DFT results

AlB2-type TaB2 in P6/mmm by DFT (r2SCAN) => ΔHf -0.66 eV/atom; vs measured: formation enthalpy = -209.2 kJ/mol (298 K)
B1 scandium nitride, +2.25% shear strain between [110] and [001] by DFT (PBE) => electronic DOS in a window of about ±0.2 eV centered on the Fermi energy 0.024 states/eV per atom
α-strontium by DFT (PBEsol) => lattice parameter a 5.911 Å, ρ 2.818 g/cm³, nearest-neighbor distance averaged over all atoms 4.180 Å, closest interatomic contact involving strontium 4.180 Å; vs measured: a = 6.08 Å (fcc), density = 2600 kg/m³ (α, fcc, 293 K)
1T-hafnium disulfide, -2.4% biaxial strain in the (0001) plane by PBE+D3(BJ) => calculated direct gap Eg,dir 1.622 eV
triclinic W12TaMo in P-1, triclinic by DFT (PBE) => calculated E_gap 0.00 eV
Pt2GeSi in P21/m by SevenNet-0 (machine-learned potential) (remark: without LO-TO splitting) => ω_max(Γ) 343 cm⁻¹
GaAl3O6 in R3 by HSE06@PBE => calculated E_gap 6.99 eV; vs measured: GaAl3O6 (alloy, R-3c): band gap = 7.88 eV (film, XPS energy-loss onset)
rhombohedral Tl3AsS3 in R3m, rhombohedral by PET-OMAD-S (machine-learned potential) => cell volume per atom 25.5 Å3/atom; vs measured: volume = 26.41 Å³/atom (diffraction)
rhombohedral KSnS2 in R-3m, rhombohedral, +2% uniaxial strain along [0001] by PET-OMat-S (machine-learned potential) => cell volume per atom 26.3 Å3/atom; vs measured: unstrained KSnS2 (R-3m): volume = 24.89 Å³/atom (diffraction)
cubic Y3GaN4 in Pm-3m, cubic by DFT (PBEsol) => cell volume per atom 13.5 Å3/atom
trigonal BAlAsSb in P3m1, trigonal by PET-MAD-S 1.6 (machine-learned potential) => C44 39.23 GPa, Hill-averaged Poisson ratio 0.224, empirically estimated Vickers hardness 7.906 GPa, longitudinal acoustic velocity (polycrystalline average) 5.600 km s⁻¹, speed of sound (shear waves, polycrystal) 3.339 km s⁻¹, elastic-constant Debye temperature TD 400.6 K
rock-salt ZrN in Fm-3m by DFT (PBE) => B0 250 GPa; vs measured: bulk modulus = 248 GPa
tetragonal InBN2 in P-4m2, tetragonal by revPBE => cell volume per atom 10.4 Å3/atom
V2Ti2CN3 in Pmm2 by DFT (PBE) => ΔHf -1.18 eV/atom
tetragonal ordered Na2S0.5Se0.5 in P4/mmm, tetragonal by GW (G0W0@PBE) => calculated E_gap 3.91 eV
rhombohedral ZnPtF6 in R-3, rhombohedral, on the lattice of NiPtF6 by PET-OMat-S (machine-learned potential) => shear modulus (VRH average) 24.34 GPa, Young's modulus E in the Hill approximation 61.17 GPa, C11 65.58 GPa, C12 12.56 GPa, C13 39.63 GPa, C33 87.65 GPa
NaK3S2 in Fd-3m by DFT (PBE) (remark: doubtful: it includes the strain energy of another functional's geometry) => ΔHf -1.00 eV/atom
tetragonal ordered ZnS0.5Se0.5 in P-4m2, tetragonal, +1% biaxial strain in the (001) plane by CHGNet 0.3.0 (machine-learned potential) => strain energy per atom 0.432 meV/atom, mean in-plane stress (negative in compression) 0.399 GPa
erniggliite (Tl2As2SnS6), +1% uniaxial strain along [0001] by DFT (PBE) => ⟨ε⊥⟩ -0.098 %
MgYAuSn in F-43m by PET-OMat-S (machine-learned potential) => shear modulus (VRH average) 14.58 GPa, Young's modulus E in the Hill approximation 40.75 GPa, C11 81.91 GPa, C12 58.45 GPa, C44 16.86 GPa, Hill-averaged Poisson ratio 0.398
tetragonal MnCoNi4Al4 in P4mm, tetragonal, +3% biaxial strain in the (001) plane by DFT-LDA => magnetic moment 0.45 μB/atom
tetragonal BaCaSn2O6 in P4/mmm, tetragonal by DFT (PBEsol) => ΔHf -2.27 eV/atom
rhombohedral ordered RuGe0.25Si0.75 in R3, rhombohedral, +2.4% biaxial strain in the (11-20) plane by DFT (PBEsol) => unit-cell edge length c 8.451 Å, ρ 8.563 g/cm³, nearest-neighbor distance averaged over all atoms 2.395 Å, shortest Si nearest-neighbour distance 2.375 Å, longest Si bond length in the first coordination shell 3.045 Å, (11-20) out-of-plane strain -1.672 %
rhombohedral Bi3AlO6 in R3, rhombohedral by SevenNet-l3i5 (machine-learned potential) => C44 23.69 GPa, Hill-averaged Poisson ratio 0.424, longitudinal acoustic velocity (polycrystalline average) 3.631 km s⁻¹, speed of sound (shear waves, polycrystal) 1.316 km s⁻¹, elastic-constant Debye temperature TD 182.6 K
BaSrTi2O6 in Amm2 by DFT (PBE) => longest Ba bond length in the first coordination shell 2.924 Å
CoHfF6 in Fm-3m by DFT (PBEsol) => cell volume per atom 16.1 Å3/atom
AlPO4 in I-4, -1.5% biaxial strain in the (001) plane by DFT (PBEsol) => cell volume per atom 15.3 Å3/atom; vs measured: unstrained AlPO4 (I-4): volume = 12.94 Å³/atom (diffraction)
Ni2Zn2SbAs in P4mm by DFT (PBEsol) => lattice parameter a 3.569 Å, unit-cell edge length c 6.869 Å, ρ 8.440 g/cm³, nearest-neighbor distance averaged over all atoms 2.535 Å, shortest As nearest-neighbour distance 2.564 Å, longest As bond length in the first coordination shell 2.601 Å
infinite-layer CaCuO2, +1.2% biaxial strain in the (001) plane by MACE-MPA-0 (machine-learned potential) => cell volume per atom 12.3 Å3/atom
HgCdS2 in Cm by DFT (PBE) (remark: doubtful: the gap is so narrow that the bands may be inverted) => me* 0.04 m₀
orthorhombic WTiC in Pna21, orthorhombic, -0.75% biaxial strain in the (001) plane by DFT (PBE) => lattice parameter a 5.218 Å, b 5.990 Å, unit-cell edge length c 4.800 Å, ρ 10.79 g/cm³, nearest-neighbor distance averaged over all atoms 2.102 Å, shortest W nearest-neighbour distance 2.101 Å
orthorhombic La2ScTa in Pmm2, orthorhombic by PET-OMat-S (machine-learned potential) => ΔHf 0.44 eV/atom